First-principles data

When WC-type ZrTe is calculated with WC, the V/N is 23 Å³ per atom. Measurements on ZrTe (P-6m2) find a volume of 23.68 Å³/atom (diffraction).